First-principles data

Li₂PdIn (F-43m) by DFT-PBEsol → density 6.216 g/cm³, mean distance to the nearest neighbour 2.732 Å, lattice constant a 6.310 Å, mean distance from the In site to its 8 nearest neighbours 2.732 Å
CuPt-ordered In₀.₅Ga₀.₅Sb by DFT-r2SCAN → density 5.542 g/cm³, mean distance to the nearest neighbour 2.706 Å, lattice constant a 4.488 Å, lattice constant c 22.05 Å, shortest distance from Ga to another atom 2.656 Å
NbIr (P4/mmm) by DFT-PBEsol → density 15.24 g/cm³, mean distance to the nearest neighbour 2.783 Å, lattice constant a 2.837 Å, lattice constant c 3.859 Å, mean distance from the Ir site to its 12 nearest neighbours 2.801 Å; vs lab value: density 15.2 g/cm³ (L1_0), a = 2.848, c = 3.859 Å (diffraction)
Mo₃TiS₅Se₃ (P3m1) by rVV10 → density 5.167 g/cm³, mean distance to the nearest neighbour 2.479 Å, lattice constant a 3.351 Å, lattice constant c 24.22 Å, mean distance from the Mo site to its 6 nearest neighbours 2.504 Å